ZnI₂O₆ (P2₁), (001)-plane biaxial strain: -0.75% by r²SCAN → lattice parameter a 5.455 Å, b lattice parameter 5.081 Å, unit-cell parameter c 9.474 Å, volumetric mass density 5.251 g/cc, average distance from each atom to its closest neighbor 1.847 Å, shortest O nearest-neighbour distance 1.819 Å [lab value: ZnI2O6 (P21): a = 10.931, b = 5.126, c = 10.929 Å (single crystal, single-crystal X-ray diffraction, on the paper's own axes); unstrained ZnI2O6 (phase not stated): density = 5.063 g/cm³ (278 K)]